DFT results

Q: What does PBEsol give for tetragonal Mn2Sb in P4/nmm, #129 (remark: not the ground state)?
A: The formation enthalpy is 0.12 eV/atom.
In the lab, Mn2Sb (P4/nmm) shows a formation enthalpy of -27 kJ/mol, or -0.095 eV per atom (give or take 0.015, at 298 K, by direct synthesis calorimetry).

Task: estimate the SevenNet-0 (machine-learned potential) result for monoclinic YTaSe5S in Pm, #6 (remark: doubtful: it includes the strain energy of another functional's geometry).
Answer: formation enthalpy -0.88 eV/atom